Benchmark for C9H10ClNO (P-1)

Volume. Experiment gives 10.22 Å³/atom (293 K, diffraction). Calculations give 9.37 Å³/atom with r²SCAN+rVV10.